[PET-OMat-S (machine-learned potential)] titanium gallium nitride Ti3GaN4 [Pm-3m]: average volume per atom = 9.8 Å^3/atom
[MEAM (force field)] titanium nitride TiN, biaxially strained by +2% in the (110) plane: average volume per atom = 9.8 Å^3/atom [lab value: unstrained TiN (Fm-3m): volume 9.51 Å³/atom (diffraction)]
[DFT-PBEsol] Zr2Mo2C3Si [P63mc]: average volume per atom = 12.6 Å^3/atom
[DFT-PBE] cobalt palladium antimonide Co3PdSb8 [R-3]: average volume per atom = 21.2 Å^3/atom
[PET-OMAD-S (machine-learned potential)] rhodium boride Rh5B4 [P63/mmc], uniaxial strain ε = -1.5% along [11-20]: average volume per atom = 10.5 Å^3/atom [lab value: unstrained Rh5B4 (P63/mmc): volume 10.72 Å³/atom (diffraction)]
[DFT-PBEsol] cubic perovskite BaRuO3, uniaxial strain ε = -1% along [111]: average volume per atom = 12.5 Å^3/atom [lab value: unstrained BaRuO3 (R-3m): volume 13.78 Å³/atom (diffraction)]
[PBE+D3(BJ)] In5P2As2Sb [R3m]: average volume per atom = 28.8 Å^3/atom
[PET-MAD-S 1.6 (machine-learned potential)] platinum palladium silicide PtPdSi2 [Pmc21], uniaxial strain ε = -1% along [001]: average volume per atom = 14.9 Å^3/atom
[optB88-vdW] TiSiC2 [R3m], biaxially strained by +1% in the (0001) plane: average volume per atom = 12.2 Å^3/atom
[DFT (LDA)] WC-type NbN: average volume per atom = 10.5 Å^3/atom [lab value: volume 10.44 Å³/atom (diffraction)]
[GFN1-xTB (tight binding)] gallium aluminum arsenide Ga3Al5As8 [P3m1], biaxially strained by -2.4% in the (11-20) plane: average volume per atom = 21.9 Å^3/atom
[DFT-PBE] In3PAsSb [Cm], biaxially strained by +2.25% in the (001) plane: average volume per atom = 31.4 Å^3/atom
[Stillinger-Weber (force field)] 10H-ZnS [P63mc], biaxially strained by -0.8% in the (10-10) plane: average volume per atom = 19.6 Å^3/atom [lab value: unstrained ZnS (10-layer polytype, P63mc): volume 19.76 Å³/atom (diffraction)]
[LAK] AgCu2AuSn2 [I4mm]: average volume per atom = 20.0 Å^3/atom
[DFT-PBEsol] tantalum titanium carbide TaTiC2 [P4/mmm], under an applied pressure of 5 GPa: average volume per atom = 10.3 Å^3/atom
[DFT-PBEsol] Mn2NCl [Pm]: average volume per atom = 13.4 Å^3/atom
[DFT-PBE] niobium tantalum carbide NbTaC2 [P4/mmm]: average volume per atom = 11.2 Å^3/atom
[DFT-PBE] GeSiN2O [Cm], uniaxial strain ε = -1% along [100]: average volume per atom = 13.0 Å^3/atom
[WC] indium telluride InTe [Pnnm]: average volume per atom = 29.5 Å^3/atom [lab value: InTe (Fm-3m): volume 29.22 Å³/atom (diffraction)]
[MACE-MPA-0 (machine-learned potential)] zirconium niobium nitride Zr2NbN3 [C2/m]: average volume per atom = 11.8 Å^3/atom
[DFT-PBEsol] InAl5N5Sb [P3m1], biaxially strained by +1% in the (0001) plane: average volume per atom = 13.6 Å^3/atom
[revPBE] Zr3Ag [Pm-3m], -1.5% biaxial strain in the (001) plane: average volume per atom = 21.5 Å^3/atom [lab value: unstrained Zr3Ag (P4/mmm): volume 20.78 Å³/atom (diffraction)]
[DFT (LDA)] molybdenum titanium sulfide MoTiS4 [P-3m1]: average volume per atom = 17.3 Å^3/atom
[DFT-PBEsol] GeSi3C3Sn [P3m1], uniaxial strain ε = +0.5% along [1-100]: average volume per atom = 14.0 Å^3/atom